compound  symmetry  system  functional  remark  electron affinity χ [eV]  measured
rock-salt AgCl  Fm-3m  (001) surface, 10.9 Å film  r²SCAN  -  4.00  AgCl (Fm-3m): electron affinity = 3 eV
Sb<sub>2</sub>SnZn  I-42d  (110)-oriented surface, 8.9 Å film  HSE03  -  4.33  -
ordered CdS<sub>0.6</sub>Se<sub>0.4</sub>  R3m  (11-20)-oriented surface, 4.2 Å film  PBEsol  -  3.86  -
MgO<sub>3</sub>Si ilmenite  -  (10-11)-oriented surface, 3.9 Å film  LDA  -  2.66  -
In2AlAs2Sb  Imm2  (010) surface, 8.7 Å film  PBEsol  -  4.03  -
As<sub>2</sub>In<sub>6</sub>P<sub>3</sub>Sb  P31m  (10-10)-oriented surface, 19.5 Å film  PBEsol  -  4.34  -
CO<sub>2</sub>Si<sub>2</sub>  I-4m2  isolated sheet, 2 layers  HSE06@PBE  -  3.98  -
In2AlP3  Cc  (010) surface, 6.1 Å film  LDA  -  4.97  -
ordered Ge<sub>0.75</sub>Si<sub>0.25</sub>  P6<sub>3</sub>mc  (10-10)-oriented surface, 7.0 Å film, hydrogen-capped  r²SCAN+rVV10  -  3.51  -
rock salt ClLi  -  (001)-oriented surface, 7.7 Å film  PBEsol  -  1.18  -
GeO  P4/nmm  isolated sheet, 2 layers  rev-vdW-DF2  -  3.72  -
ordered In<sub>0.2</sub>Al<sub>0.8</sub>P  R3m  (11-20)-oriented surface, 3.9 Å film  PBEsol  -  3.81  -
ZnSiN2  R3m  (11-20) surface, 6.2 Å film  PW91  -  4.06  -
Hf3SSe5  R3  sheet, 2 layers  rev-vdW-DF2  -  5.24  -
GeSSb<sub>2</sub>Te<sub>3</sub>  R3m  isolated sheet, 2 layers  rev-vdW-DF2  doubtful  4.74  -
VNbO4  Imm2  (100) surface, 7.9 Å film  r²SCAN  -  4.22  -
Ta2VN3  P-62m  (10-11) surface, 4.8 Å film  LDA  -  4.28  -
AlAsInSb  R3m  (11-20)-oriented surface, 8.7 Å film  PW91  -  3.83  -
B1 NSc  -  (001)-oriented surface, 11.2 Å film  PBE  -  3.57  -
O<sub>2</sub>Zr  -  film, in (100) orientation,, about 9 Å thick  WC  -  2.19  -
BiSbSe3  R3m  sheet, 3 layers  PBE+D3(BJ)  doubtful  5.09  -
chalcopyrite CuGaSe2  I-42d  (110) surface, 4.0 Å film  HSE06  -  3.44  CuGaSe2 (I-42d): electron affinity = 4 eV
PtS<sub>2</sub>Se<sub>4</sub>Sn<sub>2</sub>Te<sub>2</sub>Zr  -  isolated sheet  PBE  doubtful  4.84  -
γ-InSe  R3m  sheet, 3 layers  PBE+D3(BJ)  -  4.71  InSe (layered, R3m): electron affinity = 4.45 eV (few layers)